Computed values

Task: estimate the r2SCAN+U result for F12Fe2Mn3 (P2, No. 3).
Answer: formation energy from the elements -2.78 eV/atom

Q: What does DFT-r2SCAN give for Ba2CuKO3 (P4/mmm, No. 123) (spin-restricted)?
A: The theoretical band gap is 2.42 eV.

Q: What does r2SCAN+rVV10 give for O3TiTl2 (Pnma, No. 62)?
A: The ρ is 7.50 g/cm3, the decomposition energy ΔEd (compound minus competing phases) is -33 meV/atom and the cohesive energy per atom is 5.12 eV/atom.

Task: estimate the r2SCAN+rVV10 result for NPaS (P4/nmm, No. 129) (spin-restricted).
Answer: average volume per atom 16.2 Å^3/atom

Q: What does DFT-r2SCAN give for Fe2LiO4Rb (P21, No. 4)?
A: The ρ is 3.67 g/cm3, the decomposition energy ΔEd (compound minus competing phases) is 47 meV/atom and the cohesive energy per atom is 4.69 eV/atom.

Q: What does the learned potential PET-OMat (on structures that it relaxed and DFT didn't) give for Li2O4U (C2/m, No. 12) (ion: Li, by: vacancy)?
A: The Em for Li vacancy migration (ML potential) is 0.47 eV and the ML-potential V_Li diffusion barrier E_mig for transport in all three directions is 0.88 eV.

Q: What does DFT-PBE give for Al5Co2Ga (P-6m2, No. 187)?
A: The average volume per atom is 14.2 Å^3/atom.

Task: estimate the DFT-PBE result for AuHf (P4/nmm, No. 129).
Answer: magnetization M 0.00 μB/atom

Q: What does LDA+U, by the generalised Bloch theorem give for Cl2Cu (Pnnm, No. 58)?
A: The spin-spiral stabilisation energy relative to the most stable collinear order (generalised Bloch theorem) is 1.3 meV per magnetic atom and the spin-spiral wavelength λ (generalised Bloch theorem) is 15.0 Å.

Q: What does r2SCAN+rVV10 give for NaCl-type NdTe?
A: The average volume per atom is 31.9 Å^3/atom.
As measured, it has a volume of 31.26 Å³/atom (diffraction).

Q: What does DFT-HSE06 give for Ag2RaSnTe4 (C2221, No. 20)?
A: The theoretical smallest valence-to-conduction band separation at the same k-point is 0.86 eV.

Q: What does HSEsol give for BrCl3OsSc4 (P-1, No. 2)?
A: The formation energy from the elements is -1.59 eV/atom.

Task: estimate the DFT-HSE06 result for Br2Mn (P-3m1, No. 164).
Answer: decrease in HSE06 Eg on switching to the FM configuration 0.42 eV and FM-state bandgap (HSE06) 3.94 eV

Task: estimate the DFT-PBE result for As2BeSr2 (Ibam, No. 72).
Answer: ρ 4.38 g/cm3, decomposition energy ΔEd (compound minus competing phases) -61 meV/atom and cohesive energy per atom 3.51 eV/atom

Task: estimate the DFT-r2SCAN result for Yb5Pt2 (C2/c).
Answer: magnetization M 0.00 μB/atom

Q: What does DFT-r2SCAN give for BiIrSm (P-62m, No. 189)?
A: The formation energy from the elements is -0.71 eV/atom.